Computed values

β-tin (space group I4₁/amd, #141), (001) slab, 4.0 Å film
functional: PBE
electron work function: 4.38 eV
lab value: Sn (I41/amd): work function 4.42 eV

RhCo (space group P-6m2), (11-20) surface, 8.0 Å film
functional: r2SCAN+rVV10
electron work function: 4.52 eV

ordered ZrSi₀.₅Ge₀.₅ (space group Pmn2₁, #31), (100) slab, 9.6 Å film
functional: r2SCAN+D3(BJ)
electron work function: 3.50 eV

Sb4PTe5, sheet, close pair
functional: PBE
remark: doubtful
electron work function: 5.11 eV